## LaI (lanthanum monoiodide) in P6_3/mmc
PBEsol results
D(E) averaged from about 0.2 eV below to about 0.2 eV above E_F: 0.561 states/eV per atom
average v_F: 3.876 10⁵ m/s
Voigt–Reuss–Hill shear modulus: 35.70 GPa
isotropic Young's modulus in the Voigt–Reuss–Hill (VRH) scheme: 87.10 GPa
elastic constant C11: 82.63 GPa
elastic constant C12: 28.25 GPa

## Hf2TiB6 in R-3m
PET-OMAD-S (machine-learned potential) results
volume per atom: 9.3 Å³ per atom

## InAl2P2As in I-4m2
PBEsol results
aggregate shear-wave velocity V_S: 3.234 km s⁻¹
Debye temperature from elastic constants: 378.3 K

## K2S (potassium sulfide) in Fm-3m, +3% uniaxial strain along [111]
PET-OMat-S (machine-learned potential) results
volume per atom: 35.1 Å³ per atom
measured: unstrained K2S (Fm-3m): volume = 33.65 Å³/atom (diffraction)

## MoCoNiCu in I-4m2
PET-OMat-S (machine-learned potential) results
lowest optical phonon frequency at Γ (imaginary shown as negative): 167.3 1/cm

## SiGe in Pmma, -1% biaxial strain in the (001) plane
PBEsol results
volume per atom: 21.0 Å³ per atom

## 3C-silicon carbide, -2% uniaxial strain along [001]
PBE results
volume per atom: 10.3 Å³ per atom
measured: unstrained SiC (F-43m): volume = 10.35 Å³/atom (diffraction)

## half-Heusler HfPtGe in F-43m, +2% biaxial strain in the (110) plane, other dimensions held
HSE06@PBE results
calculated minimum direct energy gap: 1.460 eV

## rock-salt strontium telluride
PBEsol results
elastic constant C44: 14.87 GPa
Poisson's ratio (Hill): 0.245
longitudinal sound velocity v_l (polycrystalline): 3.621 km s⁻¹
aggregate shear-wave velocity V_S: 2.103 km s⁻¹
Debye temperature from elastic constants: 210.3 K

## B2AlP2As in P3m1
PBEsol results
B_0: 108 GPa

## delafossite AgInO2 in R-3m, +1% biaxial strain in the (0001) plane
PBE results
elastic strain energy: 1.468 meV atom⁻¹
direction-averaged in-plane stress σ_ip (positive for tension): 1.734 GPa

## InAl2N3 in P-3m1
PBEsol results
calculated density: 6.011 g/cc
mean nearest-neighbour distance: 2.096 Å
lattice parameter a: 3.003 Å
unit-cell parameter c: 7.454 Å
average distance from the In site to its 6 nearest neighbors: 2.268 Å

## B2PSb in R3m
GW (G₀W₀@PBE) results
calculated energy gap: 0.84 eV

## YRu2Si2 in I4/mmm
PBEsol results
remark: without LO-TO splitting
maximum zone-center phonon frequency (no LO-TO splitting): 403 1/cm

## wurtzite ZnS in P63mc, +2.4% uniaxial strain along [0001]
PBEsol results
lattice parameter a: 3.757 Å
unit-cell parameter c: 6.351 Å
calculated density: 4.168 g/cc
mean nearest-neighbour distance: 2.323 Å
minimum distance from Zn to its nearest neighbors: 2.323 Å
distance from Zn to its farthest first-shell neighbor: 2.344 Å
measured: unstrained ZnS (wurtzite 2H, P63mc): density = 4.09 g/cm³ (X-ray density); unstrained ZnS (wurtzite, P63mc): a = 3.81, c = 6.23 Å

## YScAlN3 in P3m1
SevenNet-l3i5 (machine-learned potential) results
remark: without LO-TO splitting
maximum zone-center phonon frequency (no LO-TO splitting): 701 1/cm

## fluorite TiO2 in Fm-3m
GFN1-xTB (tight binding) results
calculated minimum direct energy gap: 0.562 eV
measured: TiO2 (anatase, I41/amd): smallest direct gap = 3.5 eV

## alpha-germanium telluride, +1.6% biaxial strain in the (0001) plane
r2SCAN results
CBM effective mass: 0.21 m₀

## rock-salt indium antimonide
PBE results
D(E) averaged from about 0.2 eV below to about 0.2 eV above E_F: 0.659 states/eV per atom
average v_F: 9.732 10⁵ m/s
energy difference ΔE with respect to the zincblende phase: 153.9 meV atom⁻¹

## hexagonal close-packed lanthanum
AM05 results
remark: doubtful
D(E) averaged from about 0.2 eV below to about 0.2 eV above E_F: 1.787 states/eV per atom
average v_F: 3.253 10⁵ m/s

## Hf2VB6 in R-3m
LDA results
volume per atom: 9.0 Å³ per atom

## KYS2 in R-3m
PBEsol results
remark: without LO-TO splitting
maximum zone-center phonon frequency (no LO-TO splitting): 269 1/cm

## vacancy-ordered double perovskite rubidium hexachlorostannate
GW (G₀W₀@PBE) results
calculated minimum direct energy gap: 5.075 eV
measured: optical gap = 4.42 eV (powder, diffuse reflectance)

## Zr2Ni in I4/mcm, -1.2% uniaxial strain along [100]
PET-OMAD-S (machine-learned potential) results
volume per atom: 17.7 Å³ per atom
measured: unstrained Zr2Ni (I4/mcm): volume = 18.47 Å³/atom (diffraction)

## B1 scandium phosphide
PBEsol results
electron-phonon interaction constant lambda: 0.118
conduction-electron mean free path at 300 K: 30.55 nm

## RuCoSi2 in P4/mmm
PBE results
B_0: 232 GPa

## rock-salt hafnium nitride, +3% biaxial strain in the (001) plane, other dimensions held
PBEsol results
mean nearest-neighbour distance: 2.251 Å
minimum distance from N to its nearest neighbors: 2.251 Å
distance from N to its farthest first-shell neighbor: 2.318 Å

## ScAl3N4 in P3m1
PBE0 results
calculated energy gap: 5.08 eV

## AlBAs2 in P-4m2
PBE+D3(BJ) results
volume per atom: 18.0 Å³ per atom

## ε-tantalum nitride in P-62m
r2SCAN results
basal-plane ρ_e-ph at 300 K: 11.08 μΩ-cm
phonon-induced electrical resistivity in the c direction at 300 K: 11.49 μΩ-cm
electron-phonon interaction constant lambda: 0.115
conduction-electron mean free path at 300 K: 33.71 nm
measured: resistivity = 128 μΩ cm (ε)

## Ag2In3 in P-3m1
PBE results
remark: doubtful: it includes the strain energy of another functional's geometry
E_form: 0.02 eV/atom

## HfC (hafnium carbide) in Fm-3m, on the lattice of NbC
PBEsol results
mean nearest-neighbour distance: 2.225 Å
average distance from the Hf site to its 6 nearest neighbors: 2.225 Å